tetragonal Co1 Dy1 Si1 (space group P4/nmm) | PET-OMat-S (machine-learned potential) | single-crystal elastic constant C44 55.38 GPa | Poisson's ratio ν_H in the Hill approximation 0.241 | longitudinal wave velocity of the polycrystalline aggregate 4.558 km/s | isotropic aggregate V_S 2.663 km/s | θ_D from elastic constants 339.9 K
trigonal silicon carbide (space group P3m1), +3% biaxial strain in the (11-20) plane, other dimensions held | PBEsol (remark: without LO-TO splitting) | highest Γ-point phonon frequency 854 1/cm [experiment: unstrained SiC (3C (zinc blende), F-43m): highest zone-centre phonon 797.5 cm⁻¹ (292 K, FTIR reflectance)]
Ga2Al3P5 (space group C2), on the lattice of Ga2Al3As5 | r2SCAN | theoretical band gap E_g 2.11 eV
monoclinic ordered Ba2Sn0.5Si0.5Te4 (space group Pm) | optB86b-vdW | theoretical band gap E_g 0.77 eV
orthorhombic Al3 As1 N1 P1 (space group Imm2) | r2SCAN (remark: without LO-TO splitting) | highest Γ-point phonon frequency 535 1/cm
In2Ga3P3As2 (space group R3m) | PBEsol (remark: doubtful: the gap is so narrow that the bands may be crossed or inverted) | theoretical band gap E_g 0.13 eV
Mg4MnSe2Te3 (space group Imm2) | vdW-DF2 (remark: not the ground state) | maximum local spin moment 4.218 μ_B
tetragonal Ge2 Sn1 (space group I-4m2) | WC | density of states N(E) averaged over approximately E_F ± 0.2 eV 0.069 states/eV per atom
trigonal S1 Se1 W1 (space group P-3m1), -2.4% biaxial strain in the (0001) plane, other dimensions held | evGW0@r²SCAN | theoretical band gap E_g 1.38 eV [experiment: S1 Se1 W1 (P3m1): optical gap 1.84 eV (film, 1 layer, photoluminescence band centre)]
cubic ordered FrBa0.5Sr0.5F3 (space group Fm-3m), +2% biaxial strain in the (111) plane, other dimensions held | r2SCAN | theoretical smallest valence-to-conduction band gap at the same k-point 6.220 eV
hexagonal iron germanide, -1.5% biaxial strain in the (10-10) plane | r2SCAN | cell parameter along the c axis 4.048 Å | density 7.397 g/cm^3 | mean NN distance 2.463 Å | shortest Ge–neighbor distance in the first coordination shell 2.456 Å | distance from germanium to the furthest atom in its first coordination sphere 2.498 Å | lattice strain Δd/d_0 of the (10-10) planes 0.775 % [experiment: unstrained FeGe (hexagonal, P6/mmm): c = 4.054 Å (X-ray diffraction)]
rhombohedral Hf3 Se5 Te1 (space group R3) | r²SCAN+D3(BJ) | theoretical band gap E_g 0.60 eV
rhombohedral Ba1 I6 K2 Sn1 (space group R3), +0.8% uniaxial strain along [11-20] | HSE06 | theoretical band gap E_g 3.62 eV
tetragonal Al3 Ba1 Zn1 (space group I4mm) | PBEsol | single-crystal elastic constant C33 90.56 GPa | single-crystal elastic constant C44 55.55 GPa | direction-averaged Drude plasma frequency 4.581 eV | Drude plasma frequency for light polarized in the basal plane 4.938 eV | intraband plasma frequency ω_p (E ∥ c) 3.767 eV | (ρλ)_avg over directions 17.69 10⁻¹⁶ Ω m²
orthorhombic cesium lead bromide (space group Cmcm) | r2SCAN | formation energy per atom -1.61 eV atom⁻¹
triclinic C1 Nb1 Ta1 (space group P-1) | vdW-DF2 | density of states N(E) averaged over approximately E_F ± 0.4 eV 0.382 states/eV per atom